DFT results

## Li$_2$AlO$_2$F (space group P$\bar{3}$m1, #164)
DFT (r2SCAN) results
crystal density: 3.20 g/cm³
energy relative to the most stable decomposition products: 0 meV/atom
cohesive energy (E$_{coh}$): 5.25 eV per atom

## Nb2SiB2 (space group P63/mmc), no spin
DFT (r2SCAN) results
modulus of elasticity in shear: 141 GPa
E: 352 GPa

## CsV3Sb4As (space group P6/mmm)
DFT (r2SCAN) results
E$_f$: -0.35 eV per atom

## Co$_5$Ni$_3$ (space group P4/mmm, #123)
DFT (r2SCAN) results
E$_f$: 0.00 eV per atom

## CeOsSi (space group P4/nmm, #129)
DFT (r2SCAN) results
cell volume per atom: 20.4 A^3/atom
measured: volume = 20.02 Å³/atom (diffraction)

## lead zirconate titanate 50/50 (space group P4mm, #99)
hybrid DFT (HSE06) results
calculated min. direct gap: 3.92 eV

## Ba$_2$TaMoO$_6$ (space group R$\bar{3}$m, #166)
DFT (r2SCAN) results
E$_f$: -2.97 eV per atom

## xifengite (Fe$_5$Si$_3$)
DFT (r2SCAN) results
cell volume per atom: 11.4 A^3/atom
measured: volume = 11.58 Å³/atom (diffraction)

## boron trisulfide (space group Cc, #9)
DFT (r2SCAN) results
crystal density: 2.77 g/cm³
cohesive energy (E$_{coh}$): 4.64 eV per atom
measured: B2S3 (monoclinic, P21/c): density = 1.95 g/cm³ (directly measured density); B2S3 (phase not stated): cohesive energy = 4.4 eV per atom (heats of formation)

## FeIr$_3$ (space group Cmmm, #65)
r2SCAN with spin-orbit coupling, self-consistent results
self-consistent r2SCAN magnetocrystalline anisotropy constant K: 2.81 MJ/m³
self-consistent r2SCAN magnetic anisotropy energy per magnetic atom: 0.971 meV

## triiodoborane (space group P6$_3$/m, #176)
hybrid DFT (HSE06) results
calculated E$_g$: 3.69 eV

## RbOH·2H$_2$O (space group Pmm2, #25)
r2SCAN+rVV10 results
magnetic moment: 0.00 μB per atom

## Eu$_2$YBe$_2$Si$_4$ (space group P$\bar{3}$m1, #164)
DFT (r2SCAN) results
bulk modulus K: 76 GPa

## B$_4$CN$_4$ (space group Fmm2, #42)
DFT-PBE results
cell volume per atom: 11.8 A^3/atom

## LiCuI$_2$ (space group P3m1, #156)
hybrid DFT (HSE06) results
calculated min. direct gap: 3.25 eV

## SrMn$_2$O$_4$ (space group Ama2, #40)
r2SCAN+U+rVV10 results
energy relative to the most stable decomposition products: 32 meV/atom